{"compound": "Ge3Si5C5Sn3", "space_group": "P3m1", "method": "rev-vdW-DF2", "lattice parameter a [Å]": 3.373, "lattice parameter c [Å]": 26.67, "density ρ [g/cc]": 4.895, "average nearest-neighbor distance ⟨dNN⟩ [Å]": 2.085}
{"compound": "SrLi₄", "space_group": "P6₃/mmc", "system": "under uniaxial strain of +1.2% in the [0001] direction", "method": "PBE", "lattice parameter a [Å]": 10.53, "lattice parameter c [Å]": 8.614, "density ρ [g/cc]": 1.389, "average nearest-neighbor distance ⟨dNN⟩ [Å]": 3.067, "shortest Sr–neighbor distance in the first coordination shell [Å]": 3.667, "largest Sr–ligand distance in the first coordination shell [Å]": 4.436}
{"compound": "AlB5P6", "space_group": "Amm2", "system": "at 1.5 GPa", "method": "rev-vdW-DF2", "lattice parameter a [Å]": 6.765, "unit-cell edge length b [Å]": 3.287, "lattice parameter c [Å]": 17.51, "density ρ [g/cc]": 2.277, "average nearest-neighbor distance ⟨dNN⟩ [Å]": 1.885, "shortest Al–neighbor distance in the first coordination shell [Å]": 2.123}
{"compound": "FeLaS₃", "space_group": "R3m", "system": "4.5 GPa", "method": "PBE", "lattice parameter a [Å]": 6.390, "lattice parameter c [Å]": 7.772, "density ρ [g/cc]": 5.274, "average nearest-neighbor distance ⟨dNN⟩ [Å]": 2.362, "shortest Fe–neighbor distance in the first coordination shell [Å]": 2.183, "largest Fe–ligand distance in the first coordination shell [Å]": 2.384}
{"compound": "pilsenite (Bi₄Te₃)", "system": "+3% (0001) biaxial strain", "method": "PBE", "lattice parameter a [Å]": 4.644, "lattice parameter c [Å]": 41.40, "density ρ [g/cc]": 7.850, "average nearest-neighbor distance ⟨dNN⟩ [Å]": 3.160, "shortest Te–neighbor distance in the first coordination shell [Å]": 3.140, "largest Te–ligand distance in the first coordination shell [Å]": 3.317, "experiment": "unstrained Bi4Te3 (R-3m): a = 4.444 Å (powder XRD); unstrained Bi4Te3 (pilsenite, R-3m): density 8.45 g/cm³"}
{"compound": "Al₃GaCdZnO₈", "space_group": "R3m", "method": "PBEsol", "lattice parameter a [Å]": 5.842, "lattice parameter c [Å]": 14.54, "density ρ [g/cc]": 5.292, "average nearest-neighbor distance ⟨dNN⟩ [Å]": 1.944, "shortest Ga–neighbor distance in the first coordination shell [Å]": 1.981, "largest Ga–ligand distance in the first coordination shell [Å]": 2.016}
{"compound": "Al₃Ga₃Ag₂", "space_group": "P-4m2", "method": "PBEsol", "lattice parameter a [Å]": 4.004, "lattice parameter c [Å]": 8.409, "density ρ [g/cc]": 6.230, "average nearest-neighbor distance ⟨dNN⟩ [Å]": 2.831}
{"compound": "Cr₄Na₃O₈", "space_group": "Pmmn", "method": "PBE+U", "lattice parameter a [Å]": 3.008, "unit-cell edge length b [Å]": 11.12, "lattice parameter c [Å]": 10.30}
{"compound": "V₂MnRb₂O₈", "space_group": "P4bm", "method": "PBE+U", "lattice parameter a [Å]": 8.984, "lattice parameter c [Å]": 5.804}
{"compound": "CuNiIrRu", "space_group": "Pmm2", "system": "under uniaxial strain of -1% in the [100] direction", "method": "PBE", "lattice parameter a [Å]": 2.660, "unit-cell edge length b [Å]": 3.735, "lattice parameter c [Å]": 5.186, "density ρ [g/cc]": 13.40, "average nearest-neighbor distance ⟨dNN⟩ [Å]": 2.572, "shortest Ni–neighbor distance in the first coordination shell [Å]": 2.574}
{"compound": "Ge3SeTe2", "space_group": "C2/m", "method": "r²SCAN", "lattice parameter a [Å]": 7.173, "unit-cell edge length b [Å]": 12.43, "lattice parameter c [Å]": 7.162, "density ρ [g/cc]": 6.091, "average nearest-neighbor distance ⟨dNN⟩ [Å]": 2.884, "lattice parameter β (conventional cell) [°]": 109.5}
{"compound": "CrBr₂", "space_group": "P-1", "system": "-0.5% (001) biaxial strain", "method": "PBE+D3(BJ)", "lattice parameter a [Å]": 3.550, "unit-cell edge length b [Å]": 3.869, "lattice parameter c [Å]": 6.219, "density ρ [g/cc]": 4.601, "average nearest-neighbor distance ⟨dNN⟩ [Å]": 2.515, "shortest Cr–neighbor distance in the first coordination shell [Å]": 2.515, "experiment": "unstrained CrBr2 (monoclinic, C2/m): density 4.36 g/cm³"}